Computed values

1. Fe3SO6 (space group R3): SevenNet-0 (machine-learned potential) (remark: without LO-TO splitting) highest-frequency Γ mode without LO–TO splitting 793 cm-1
2. ZrSi5N8 (space group I-4): GFN1-xTB (tight binding) (remark: without LO-TO splitting) highest-frequency Γ mode without LO–TO splitting 839 cm-1
3. Sr2ZrSnO6 (space group I4/m): MACE-MPA-0 (machine-learned potential) (remark: without LO-TO splitting) highest-frequency Γ mode without LO–TO splitting 728 cm-1
4. CaC2-type SrC2: r²SCAN (remark: without LO-TO splitting) highest-frequency Γ mode without LO–TO splitting 1904 cm-1; vs expt.: highest zone-centre phonon = 1850 cm⁻¹ (powder)
5. B2 TiPd (space group Pm-3m): GGA-PBE (remark: without LO-TO splitting) highest-frequency Γ mode without LO–TO splitting 164 cm-1
6. Al6C3P2 (space group R-3m): MACE-MPA-0 (machine-learned potential) (remark: without LO-TO splitting) highest-frequency Γ mode without LO–TO splitting 750 cm-1
7. AgAl3 (space group P4/mmm), biaxial ε_∥ = -1%, (001) plane: PET-OMAD-S (machine-learned potential) (remark: without LO-TO splitting) highest-frequency Γ mode without LO–TO splitting 295 cm-1
8. CdZnF4 (space group Cmmm), at 3 GPa: PET-MAD-S 1.6+D3(BJ) (machine-learned potential) (remark: without LO-TO splitting) highest-frequency Γ mode without LO–TO splitting 531 cm-1
9. TiNb2TaC4 (space group P2/m): GGA-PBEsol (remark: without LO-TO splitting) highest-frequency Γ mode without LO–TO splitting 721 cm-1
10. AlBN2 (space group P3m1), at a pressure of 4 GPa: GGA-PBEsol (remark: without LO-TO splitting) highest-frequency Γ mode without LO–TO splitting 1034 cm-1
11. TaS2, freestanding sheet: PET-MAD-S 1.6 (machine-learned potential) (remark: without LO-TO splitting) highest-frequency Γ mode without LO–TO splitting 363 cm-1
12. AgYS2 (space group R-3m), keeping the NaYS2 lattice: GGA-PBEsol (remark: without LO-TO splitting) highest-frequency Γ mode without LO–TO splitting 254 cm-1